We ran G0W0 with spin-orbit coupling on Cd4ZnTe5 (R3m) and found that its calculated band gap is 1.52 eV. Measurements on Cd4ZnTe5 (alloy, F-43m) find a band gap of 1.57 eV (300 K, optical transmission cut-on).

When Ca2NdTaO6 (P21) is calculated with HSE06 hybrid DFT (remark: 4f levels left out), the calculated band gap is 6.11 eV.